DFT-PBEsol predicts that Ba2IrNiZn6 (R-3m) has a volume of 20.8 Å³ per atom.

r²SCAN+rVV10 predicts that Zr8Ir5RhCo2 (Cm) has a volume of 17.6 Å³ per atom.

AM05 predicts that CsLiTeBr4Cl2 (C2) has a volume of 37.9 Å³ per atom.

PET-OMat-S (machine-learned potential) predicts that Pt8AgAu (P2/m) has a volume of 15.9 Å³ per atom.

DFT-PBEsol gives LaY2Ni2Au2 (P-1) a volume of 21.2 Å³ per atom.

DFT-r2SCAN predicts that Ti4SiC2Sb (P-6m2) has a volume of 13.9 Å³ per atom.

PET-MAD-S 1.6 (machine-learned potential) predicts that Ba2GaSnAs (P21/m) has a volume of 36.1 Å³ per atom.

PET-MAD-S 1.6 (machine-learned potential) gives Rh2B (Pnnm) (remark: doubtful: it relaxed to a cell whose proportions differ from the given one's by over 8%) a volume of 11.9 Å³ per atom.

SevenNet-0 (machine-learned potential) gives PdAu8Zn6 (R-3) a volume of 17.8 Å³ per atom.

As measured, MoO3 (Pnma) has a volume of 12.69 Å³/atom (diffraction). DFT-r2SCAN predicts that molybdenum trioxide (Cc) (remark: doubtful) has a volume of 13.4 Å³ per atom.

DFT-HSE06 gives InScO2 (Ima2) a volume of 17.0 Å³ per atom.

DFT-r2SCAN predicts that AlGa4NP4 (P1) has a volume of 18.1 Å³ per atom.

DFT-PBEsol gives Ti5WRu6 (Immm) a volume of 14.2 Å³ per atom.

SevenNet-0 (machine-learned potential) predicts that Co2ZnSi (Cmmm) has a volume of 11.4 Å³ per atom.

PET-MAD-S 1.6 (machine-learned potential) gives La3Pd3PtGa4 (Imm2) a volume of 21.6 Å³ per atom.

DFT-r2SCAN gives ScHfZr5Ti (Amm2) a volume of 22.6 Å³ per atom.

MACE-MPA-0 (machine-learned potential) predicts that MgHf3Pt2 (Pmc21) has a volume of 19.9 Å³ per atom.

PET-OMat-S (machine-learned potential) gives IrNi4 (I4/m) a volume of 11.6 Å³ per atom.

DFT-r2SCAN gives Au2Cu3Al2 (C2/m) a volume of 14.1 Å³ per atom.

DFT-PBEsol gives Sc2PdCu2 (I4/mmm) a volume of 15.7 Å³ per atom.

DFT-HSE06 predicts that InAlTe3 (Cc) has a volume of 34.9 Å³ per atom.

MACE-MPA-0 (machine-learned potential) predicts that YMoW3Cu3O12 (R-3) has a volume of 11.7 Å³ per atom.

r²SCAN+SOC predicts that VRh8 (I4/mmm) has a volume of 13.6 Å³ per atom.

PET-OMAD-S (machine-learned potential) gives Ca6Cu14MgZn2Ag (R3m) a volume of 16.4 Å³ per atom.

r²SCAN+D3(BJ)-ATM+SOC predicts that CsBr2 (C2/m) has a volume of 45.8 Å³ per atom.

DFT-PBEsol gives PdNiAu2Sn6 (P21/c) a volume of 21.3 Å³ per atom.

vdW-DF2 gives K2CdSbH (P21/m) a volume of 31.3 Å³ per atom.

MACE-MPA-0 (machine-learned potential) predicts that ordered Sn0.5Si0.5O2 (C2221) has a volume of 17.9 Å³ per atom.

DFT-r2SCAN predicts that KRbCdCl2Br2 (Cmcm) has a volume of 32.6 Å³ per atom.

DFT-PBEsol gives Zr3Rh2NiGa3 (P-62m) a volume of 16.1 Å³ per atom.

DFT-PBEsol predicts that LiAg3Lu4Te8 (P-3m1) has a volume of 26.5 Å³ per atom.

DFT-PBEsol predicts that MgCd3S3Se (Cm) has a volume of 25.0 Å³ per atom.